First-principles data

When alpha-SnS (#62) is calculated with DFT (PBEsol), the volume per atom is 23.5 Å³ per atom. In the lab, SnS (Pnma) shows a volume of 24.54 Å³/atom (diffraction).
We ran HSE06 hybrid DFT on cubic La3SnO (#221) ((001) biaxial strain, ε = -1.6%) and found that its volume per atom is 25.3 Å³ per atom.
When Al2STe2 (Imm2) is calculated with DFT (PBEsol), the volume per atom is 28.4 Å³ per atom.
When orthorhombic Cs4PdPtH4 (#65) is calculated with vdW-DF3-opt2, the volume per atom is 25.4 Å³ per atom.